Ta3NbTi2C6 (space group C2), at 20 GPa by DFT (PBE) => DOS within ~0.4 eV of EF 0.294 states/eV per atom
CdNiCl4, two-dimensional crystal by HSE06 hybrid DFT => largest local spin magnetic moment μ_spin 1.678 μB
MoWO5 (space group I4mm) by MACE-MPA-0 (machine-learned potential) => mean atomic volume 18.8 A^3/atom
La2MgGe3Si3 (space group Amm2) by revPBE => E_form -0.26 eV per atom
YAl3N4 (space group Pm-3m) by DFT (PBE) => mean atomic volume 10.5 A^3/atom
NaInTe2 (space group I4/mcm) by MACE-MPA-0 (machine-learned potential) => mean atomic volume 32.4 A^3/atom [measured: volume 31.53 Å³/atom (diffraction)]
Ti2Si4C5 (space group R-3m), at the lattice parameters of Zr2Si4C5 by r2SCAN meta-GGA => computed Eg 0.00 eV
Cs2LiCoF6 (space group R-3m) by DFT (PBE) => largest local spin magnetic moment μ_spin 3.093 μB
FeCoPd (space group P3m1) by SevenNet-0 (machine-learned potential) (remark: doubtful: it relaxed to a cell whose proportions differ from the given one's by over 8%) => mean atomic volume 12.7 A^3/atom
SiGe3O8 (space group Immm), (001) plane strained biaxially by +3% by rigid-ion Morse (force field) => energy difference ΔE with respect to the unstrained lattice 31.44 meV/atom, mean in-plane stress σ∥ (positive = tensile) 17.33 GPa
In2CS (space group P3m1) by PET-OMAD-S (machine-learned potential) => Voigt–Reuss–Hill shear modulus 32.29 GPa, Young's modulus (Voigt–Reuss–Hill average) 83.86 GPa, C11 132.0 GPa, C12 55.57 GPa, C13 30.07 GPa, C33 130.8 GPa
ZrHfO4 (space group P21/c) by MACE-MPA-0+D3(BJ) (machine-learned potential) => lowest Γ-point phonon frequency excluding acoustic modes (imaginary reported as negative) 85.58 cm-1